DFT results

compound; symmetry; theory; mean atomic volume [Å³ per atom]; experiment
Ge1 Pd3 Pt1 Si3; Cc; PET-OMat-S (machine-learned potential); 15.5; -
N3 Ti1 V1 Zr1; P3m1; MACE-MPA-0 (machine-learned potential); 10.1; -
Hf2 O8 Ti1 Zr1; C222; DFT-PBE; 13.6; -
Li2 Nb1 O6 Ta1; R3; DFT-PBE; 11.5; -
As1 Sb2 Sn3; Immm; DFT (LDA); 26.0; -
Al1 As1 Ga1 N1; P3m1; DFT-PBEsol; 16.5; -
B27 titanium monosilicide; -; DFT-PBE; 14.9; -
C1 Si3; C2/m; PET-MAD-S 1.6 (machine-learned potential); 14.9; -
demicheleite-(Cl) (bismuth sulfide chloride); -; SevenNet-0+D3(BJ) (machine-learned potential); 25.2; volume 25.33 Å³/atom (diffraction)
Hg2 Se1 Te1; P-4m2; revPBE+D3(BJ); 31.9; -
Pt4Se7Te; Cm; PBE+D3(BJ); 20.3; -
Nb1 Si6 V2; C222; DFT-PBEsol; 13.1; -
Be3 Co1 Fe1 Zn3; P-4m2; DFT (LDA); 10.2; -
Al1 Ga1 P1 Sb1; P3m1; PET-MAD-S 1.6+D3(BJ) (machine-learned potential); 24.1; -
1T-HfS2; P-3m1; DFT (LDA); 20.5; -
silver subfluoride (Ag2F); -; DFT-PBE; 15.8; volume 14.56 Å³/atom (diffraction)